First-principles data

[GGA-PBEsol] Ba2Al3InO8 (P3): ⟨ε∞⟩ = 3.282, mean long-wavelength refractive index = 1.812, extraordinary minus ordinary refractive index = -0.026
[GGA-PBEsol] Na2ScSbSe4 (No. 10) (remark: doubtful): ⟨ε∞⟩ = 9.532, mean long-wavelength refractive index = 3.087
[r2SCAN+D3(BJ)] Zn2PN3 (No. 36): ⟨ε∞⟩ = 5.022, mean long-wavelength refractive index = 2.241
[GGA-PBEsol] CdZn3S2Se2 (R3m), on the lattice of MgZn3S2Se2 (remark: doubtful): ⟨ε∞⟩ = 6.915, mean long-wavelength refractive index = 2.630
[GGA-PBEsol] RbTlTeSe4 (No. 8) (remark: doubtful): ⟨ε∞⟩ = 13.63, mean long-wavelength refractive index = 3.692
[AK13] BaSnO3 (No. 12): ⟨ε∞⟩ = 3.509, mean long-wavelength refractive index = 1.873 [experimental value: BaSnO3 (cubic perovskite, Pm-3m): electronic permittivity 4.3 (single crystal, 300 K, spectroscopic ellipsometry), refractive index 1.94 (single crystal, at 1000 nm)]
[GGA-PBEsol] Pb2AlNbO6 (No. 225): ⟨ε∞⟩ = 6.873, mean long-wavelength refractive index = 2.622, extraordinary minus ordinary refractive index = 0.000
[GGA-PBEsol] NaNbTe2 (No. 187) (remark: doubtful): ⟨ε∞⟩ = 14.37, lattice thermal conductivity at 300 K, averaged over x, y and z = 3.956 W/(m K), phonon thermal conductivity κph in the plane normal to c at 300 K = 5.043 W/(m K), c-axis lattice thermal conductivity at 300 K = 1.782 W/(m K), Tr(κL)/3 at 300 K with zero isotopic mass variance = 4.012 W/(m K), mean long-wavelength refractive index = 3.791
[r²SCAN] ordered LiI0.5Br0.5 (No. 122): ⟨ε∞⟩ = 2.873, mean long-wavelength refractive index = 1.695, extraordinary minus ordinary refractive index = 0.003
[GGA-PBEsol] wurtz-stannite Ag2CdSiS4, ε_biax = +2.4% in the (010) plane (remark: doubtful): ⟨ε∞⟩ = 6.891, mean long-wavelength refractive index = 2.625
[r²SCAN] Cd4BeTe5 (No. 160), uniaxially strained by +2% along [0001] (remark: doubtful): ⟨ε∞⟩ = 7.450, mean long-wavelength refractive index = 2.729
[GAM] CsScTe2 (No. 15): ⟨ε∞⟩ = 4.674, mean long-wavelength refractive index = 2.162